compound  symmetry  case  method  volume [Å^3/atom]  measured
BaSrLaRuO6  R3  -3% biaxial strain in the (0001) plane  SevenNet-l3i5+D3(BJ) (machine-learned potential)  15.4  -
Na3V6N11  P4bm  -3% uniaxial strain along [100]  PET-OMat-S (machine-learned potential)  14.2  -
LuTaP2Cl2  R-3m  -  PBE  21.5  -
SrMg$_2$Pb  P4/mmm  -  PBEsol  29.5  -
PbGe  F$\bar{4}$3m  -  PBEsol  32.0  -
TiTaNbC$_3$  I4mm  -  PBEsol  10.7  -
ScSbSeTe2  P21/m  -3% biaxial strain in the (001) plane  PET-OMAD-S+D3(BJ) (machine-learned potential)  26.2  -
Pb2CdSn2Te5  P4mm  -  PET-MAD-S 1.6 (machine-learned potential)  32.0  -
Cr  Im-3m  -  PET-OMAD-S (machine-learned potential)  11.1  volume = 11.99 Å³/atom (diffraction)
A-type yttrium(III) oxide  P$\bar{3}$m1  -  PBE  13.8  Y2O3 (Ia-3): volume = 14.81 Å³/atom (diffraction)
CaHf$_2$O$_5$  Cmcm  (001) biaxial strain, ε = +1.5%  LDA  14.2  -
Pb$_2$BiTaO$_6$  Amm2  (001) biaxial strain, ε = +1.6%  SevenNet-0 (machine-learned potential)  17.8  -